Computed values

- rhombohedral LaOsH6 [R-3m, rhombohedral]: DFT (LDA) total magnetic moment per atom 0.00 Bohr magnetons per atom
- tetragonal Ba2InO3Br [P4/nmm, tetragonal], -1% biaxial strain parallel to (001): DFT (r2SCAN) unit-cell edge length a 4.218 Å, lattice parameter c 15.80 Å, density ρ 6.112 g cm⁻³, mean nearest-neighbour distance 2.432 Å, shortest center-to-vertex distance in the In coordination polyhedron 2.093 Å, longest In bond length in the first coordination shell 2.140 Å
- monoclinic AlSiAs [Cm, monoclinic]: r2SCAN+D3(BJ) volume 21.8 Å³ per atom
- Nb2O2IBr3 [P1], +1% uniaxial strain along [010]: CHGNet 0.3.0+D3(BJ) (machine-learned potential) volume 23.5 Å³ per atom
- tetragonal TiCrIr6 [P4/mmm, tetragonal]: WC mean density of states in a window of roughly ±0.4 eV centred on E_F 0.746 states/eV per atom, spin polarization near the Fermi level 25.62 %, maximum local spin moment 1.033 μB
- orthorhombic lanthanum monogermanide [Pnma, orthorhombic]: DFT (r2SCAN) density ρ 6.502 g cm⁻³, mean nearest-neighbour distance 2.935 Å, unit-cell edge length a 8.533 Å, cell length b 4.136 Å, lattice parameter c 6.123 Å, mean distance d_avg of the 7 nearest atoms from the La site 3.244 Å [experiment: a = 8.467, b = 4.13, c = 6.11 Å (polycrystal, powder X-ray diffraction, on the paper's own axes)]
- monoclinic Cu2CdGeSeTe3 [Cm, monoclinic], +1.5% biaxial strain parallel to (001): hybrid DFT (HSE06) volume 27.8 Å³ per atom
- tetragonal Ga4AlN4As [I-4m2, tetragonal], under an applied pressure of 20 GPa: hybrid DFT (HSE06) calculated E_g 0.00 eV
- tetragonal Ti3NbCN3 [P4mm, tetragonal]: vdW-DF2 mean density of states in a window of roughly ±0.2 eV centred on E_F 0.480 states/eV per atom
- orthorhombic W2B3 [Imm2, orthorhombic]: AM05 E_form -0.37 eV per atom
- beta-RbCuC2: HISS+SOC (remark: without LO-TO splitting) highest Γ-point phonon frequency 2093 1/cm [experiment: RbCuC2 (P42/mmc): highest zone-centre phonon 1949 cm⁻¹ (powder, FT-Raman)]
- tetragonal TaVCrRu [P4mm, tetragonal]: DFT (r2SCAN) (remark: without LO-TO splitting) highest Γ-point phonon frequency 343 1/cm
- monoclinic Mg2AgInS4 [Cm, monoclinic]: DFT (r2SCAN) volume 23.5 Å³ per atom
- orthorhombic BaPdZn2Ge [Imm2, orthorhombic], under an applied pressure of 2 GPa: HSE12s calculated E_g 0.00 eV
- rhombohedral B7NAs6 [R3, rhombohedral]: PET-OMat-S+D3(BJ) (machine-learned potential) volume 12.2 Å³ per atom
- tetragonal ScZr4 [I4/m, tetragonal]: r2SCAN+SOC volume 23.4 Å³ per atom
- rhombohedral CdAl4As4S [R3m, rhombohedral], +1.5% biaxial strain parallel to (0001): PET-MAD-S 1.6 (machine-learned potential) volume 23.8 Å³ per atom
- TiTaO4 [I41md]: hybrid DFT (HSE06) calculated E_g 1.84 eV
- tetragonal silver gallium selenide [P-4m2, tetragonal]: DFT-PBEsol E_form -0.38 eV per atom [experiment: AgGaSe2 (I-42d): formation enthalpy -239.4 kJ/mol (298 K, EMF)]
- rhombohedral Zr3S2SeTe3 [R3, rhombohedral]: r2SCAN+rVV10 minimum optical phonon frequency ω_min at the Γ point (imaginary modes negative) 72.03 1/cm
- tetragonal Au2CuAl [P4/mmm, tetragonal]: DFT (r2SCAN) calculated E_g 0.00 eV
- RbMg4Sb3 [P4/mmm]: DFT-PBEsol Debye temperature Θ_D from the average sound velocity 189.7 K
- trigonal Ni2CuAl2 [P3m1, trigonal]: DFT (r2SCAN) mean density of states in a window of roughly ±0.2 eV centred on E_F 0.542 states/eV per atom, unscreened plasma energy averaged over polarisation directions 6.198 eV, in-plane Drude plasma frequency 6.803 eV, Drude plasma energy ħω_p along the c axis 4.764 eV, direction-averaged resistivity scaling figure of merit (ρ_0λ) 8.118 10⁻¹⁶ Ω m², ρλ figure of merit for basal-plane transport 7.132 10⁻¹⁶ Ω m²
- rhombohedral CsScSe2 [R-3m, rhombohedral]: DFT-PBEsol calculated smallest direct gap 1.886 eV